First-principles data

SnCdZnTe3 (P3m1); PBEsol; atomic volume 35 Å³ per atom
ordered Ta0.5Nb0.5Mo (Fm-3m); PBEsol; atomic volume 16 Å³ per atom
zinc blende cadmium(II) selenide; Stillinger-Weber (force field); atomic volume 28 Å³ per atom; vs experimental value: CdSe (P63mc): volume = 28.05 Å³/atom (diffraction)
hcp elemental cadmium (P6_3/mmc); PBEsol (remark: doubtful: the k-mesh, or the interpolation on it, may be too coarse); atomic volume 21 Å³ per atom; vs experimental value: volume = 21.59 Å³/atom (diffraction)
Cd2ZnTe3 (I-4m2); PBEsol; atomic volume 32 Å³ per atom
B2NP (P-4m2), +3% [001] uniaxial strain; PBE; atomic volume 9 Å³ per atom
hcp elemental ruthenium (P6_3/mmc), P = 4.5 GPa; EAM (force field); atomic volume 13 Å³ per atom; vs experimental value: Ru (P63/mmc) at ambient pressure: volume = 13.55 Å³/atom (diffraction)
diamond-cubic germanium (Fd-3m); LDA; atomic volume 22 Å³ per atom; vs experimental value: volume = 22.64 Å³/atom (298 K, diffraction)
lonsdaleite-type elemental tin; r2SCAN; atomic volume 35 Å³ per atom; vs experimental value: Sn (I41/amd): volume = 27.05 Å³/atom (diffraction)
silver subfluoride (Ag2F), +1% [1-100] uniaxial strain; RPBE; atomic volume 17 Å³ per atom; vs experimental value: unstrained Ag2F (P-3m1): volume = 14.56 Å³/atom (diffraction)
Ti2InC (P6_3/mmc), P = 2.5 GPa; PBEsol; atomic volume 14 Å³ per atom
triniobium aluminide (Immm); PBEsol; atomic volume 17 Å³ per atom
wurtzite zinc monosulfide, (0001) biaxial strain, ε = +3%; Stillinger-Weber (force field); atomic volume 20 Å³ per atom; vs experimental value: unstrained ZnS (P63mc): volume = 19.81 Å³/atom (diffraction)
vanadium metal (Im-3m), +0.5% [001] uniaxial strain; PET-OMat-S (machine-learned potential); atomic volume 13 Å³ per atom; vs experimental value: unstrained V (Im-3m): volume = 13.72 Å³/atom (diffraction)
scheelite strontium tungsten oxide (I4_1/a); PET-OMAD-S (machine-learned potential); atomic volume 14 Å³ per atom
CaPb3Te4 (Pm-3m); PET-OMAD-S (machine-learned potential); atomic volume 33 Å³ per atom
HfPtSi (Pnma); LDA; atomic volume 15 Å³ per atom; vs experimental value: volume = 15.91 Å³/atom (diffraction)
antifluorite Mg2Sn (Fm-3m); LDA; atomic volume 25 Å³ per atom; vs experimental value: volume = 25.80 Å³/atom (diffraction)
ordered Cd0.5Hg0.5Se (R3m); Stillinger-Weber (force field); atomic volume 28 Å³ per atom
ScAg2Ga (Fm-3m); r2SCAN; atomic volume 18 Å³ per atom
rock salt lithium bromide (Fm-3m), P = 5 GPa; PBE; atomic volume 18 Å³ per atom; vs experimental value: LiBr (Fm-3m) at ambient pressure: volume = 20.81 Å³/atom (diffraction)
T2-MgAl2C2 (P-3m1); PET-OMat-S (machine-learned potential); atomic volume 12 Å³ per atom; vs experimental value: volume = 11.49 Å³/atom (298 K, diffraction)
ScYAl2N4 (P4mm); MS2; atomic volume 11 Å³ per atom
ordered Sc0.5Al0.5N (R-3m), (0001) biaxial strain, ε = -1.6%; PET-OMAD-S+D3(BJ) (machine-learned potential); atomic volume 9 Å³ per atom
Li2F (P-3m1); PW91; atomic volume 12 Å³ per atom
SrCd2P2 (P-3m1); PET-OMat-S (machine-learned potential); atomic volume 24 Å³ per atom
LuAuGe (P6_3mc), P = 12 GPa; PBEsol; atomic volume 18 Å³ per atom; vs experimental value: LuAuGe (P63mc) at ambient pressure: volume = 19.68 Å³/atom (diffraction)
3C-SiC (F-43m); PBE; atomic volume 10 Å³ per atom; vs experimental value: volume = 10.35 Å³/atom (diffraction)
AgRh3 (Pm-3m); LDA; atomic volume 14 Å³ per atom
HfSiC2 (P-4m2); r2SCAN; atomic volume 13 Å³ per atom
hexagonal close-packed elemental lithium; PBE; atomic volume 20 Å³ per atom; vs experimental value: volume = 21.34 Å³/atom (78 K, diffraction)
rock-salt NaCl (Fm-3m); PBE; atomic volume 23 Å³ per atom; vs experimental value: volume = 22.43 Å³/atom (298 K, diffraction)